rVV10 run on TaW2S2Se4 (P3m1) finished: density of states within about 0.2 eV of the Fermi energy = 0.347 states/eV per atom
TM run on scheelite-type YVO4 (I41/a), -1.5% uniaxial strain along [001] (remark: doubtful) finished: effective mass of electrons = 3.13 m0
DFT (PBEsol) run on Cu1 Ga1 Mn1 S3 (No. 1), spins parallel (remark: doubtful: the gap is so narrow that the bands may be crossed or inverted) finished: computed energy gap = 0.1 eV
HSE06 hybrid DFT run on Mg1 S3 Se2 Zn4 (No. 160) finished: formation energy from the elements = -1.0 eV atom⁻¹
DFT-LDA run on Al1 As1 In3 N3 (No. 6), +2.4% biaxial strain in the (100) plane, other dimensions held finished: strain energy per atom = 15.70 meV per atom, ⟨σ∥⟩ (tension positive) = 6.014 GPa
HSE06 hybrid DFT run on Al2 Ba1 O6 Zr1 (No. 14), at 2.5 GPa finished: computed energy gap = 5.7 eV
MACE-MPA-0 (machine-learned potential) run on K1 Ru1 S3 (No. 166) finished: formation energy from the elements = -0.5 eV atom⁻¹
HSE06 hybrid DFT run on Ni1 Pd1 Si2 (No. 11), at 6 GPa finished: computed energy gap = 0.0 eV
PBEsol+DMFT run on L10 NiPt (No. 123), +2.4% biaxial strain in the (100) plane, other dimensions held finished: largest paramagnetic-state d-shell local moment at long times = 0.365 μB, maximum equal-time d-shell moment = 1.071 μB, m*/m_band = 1.700
DFT (PBEsol) run on Br1 In1 (No. 63), -4.5% biaxial strain in the (010) plane, other dimensions held (remark: doubtful) finished: strain energy per atom = 27.19 meV per atom
MACE-MPA-0 (machine-learned potential) run on As5 Ga2 In2 Y1 (No. 71) (remark: without LO-TO splitting) finished: ω_max(Γ) = 197 cm⁻¹
PET-OMat-S (machine-learned potential) run on ordered CdS0.25Te0.75 (No. 156) finished: V/N = 34 Å3/atom
DFT (PBEsol) run on MoB-type WB finished: B0 = 361 GPa [experimental value: bulk modulus = 381 GPa (powder, radial X-ray diffraction in a diamond anvil cell to 36 GPa)]
rev-vdW-DF2 run on S1 Sc4 Se1 Te4 (No. 6) finished: formation energy from the elements = -1.4 eV atom⁻¹
r2SCAN meta-GGA run on MnP-type PdSi, at 3 GPa finished: density of states within about 0.2 eV of the Fermi energy = 0.230 states/eV per atom, G_VRH = 73.11 GPa, modulus of elasticity (Hill average) = 193.1 GPa, νH = 0.321, polycrystalline longitudinal sound velocity = 6.006 km/s, vt (polycrystal) = 3.085 km/s
r2SCAN meta-GGA run on Co2Ge3 (C2/c) finished: V/N = 15 Å3/atom
DFT-LDA run on Cd2 Hg2 Se1 Te3 (No. 8) (remark: doubtful: it includes the strain energy of another functional's geometry) finished: formation energy from the elements = -0.2 eV atom⁻¹
DFT-LDA run on Ge2 Pb1 Si1 (No. 25), +1.5% biaxial strain in the (001) plane finished: computed energy gap = 0.0 eV
DFT (PBEsol) run on Au1 Mn3 N1 (No. 115), -3% biaxial strain in the (110) plane finished: magnetic moment = 0.0 μB per atom
rev-vdW-DF2 run on Mo1 S4 Se2 V2 (No. 156) finished: V/N = 19 Å3/atom
HISS run on Au6 La2 Si1 (No. 164) finished: lowest zone-centre optic mode frequency (negative when imaginary) = 40.32 cm⁻¹
AM05 run on Au4 Si1 (No. 87) finished: density of states within about 0.2 eV of the Fermi energy = 0.294 states/eV per atom
PET-OMat-S (machine-learned potential) run on Co2 Ni7 Pt2 (No. 12) finished: formation energy from the elements = 0.0 eV atom⁻¹
r2SCAN meta-GGA run on Zr3NiO (Cmcm), +0.75% biaxial strain in the (010) plane (remark: doubtful: the average over energy may be far from the value at the Fermi level itself, and can even change the other way) finished: density of states within about 0.2 eV of the Fermi energy = 0.662 states/eV per atom
r2SCAN+rVV10 run on Pt3 Ru1 Si4 Y2 (No. 115) finished: density of states within about 0.2 eV of the Fermi energy = 0.284 states/eV per atom
r2SCAN meta-GGA run on Cd1 Pb2 S1 Se2 (No. 107), +1.6% biaxial strain in the (001) plane finished: relative change in the (001) interplanar spacing = -0.615 %
DD-r2SCANH run on HgCd3S4 (R3m), on the lattice of HgZn3S4 finished: computed lowest direct bandgap = 2.068 eV
HISS run on Y2TiPd6 (P6/mmm), on the lattice of Y2TiCu6 finished: computed energy gap = 0.0 eV
DFT (PBEsol) run on Na2 S3 Si1 (No. 12) (remark: without LO-TO splitting) finished: ω_max(Γ) = 578 cm⁻¹
HSE06 hybrid DFT run on Cu2 In2 Pd3 (No. 166), -1% biaxial strain in the (0001) plane finished: V/N = 16 Å3/atom
r2SCAN meta-GGA run on La2 Sc1 Se9 Y3 (No. 156) (remark: doubtful) finished: effective mass of electrons = 2.94 m0
r2SCAN meta-GGA run on BeHg3STe3 (Pmm2) finished: reflectance R at λ = 589 nm = 37.98 %, real part of the complex refractive index at 589 nm = 3.685, imaginary refractive index (589 nm) = 1.347, real part of the complex refractive index at 193 nm = 1.706, imaginary refractive index (193 nm) = 2.261